Computed values

With PBEsol, we obtain for V2WO8 [P1] (Cm ordering, 50% unlike pairs) an energy per atom referenced to the Cm-ordered phase with 20% unlike pairs of 28.77 meV/atom.
Calculations on rutile SnO2 ((100)-plane biaxial strain: -1.5%) with B3LYP yield a calculated Eg^dir of 3.380 eV. Measurements on unstrained SnO2 (P42/mnm) find a band gap of 3.6 eV (300 K, optical).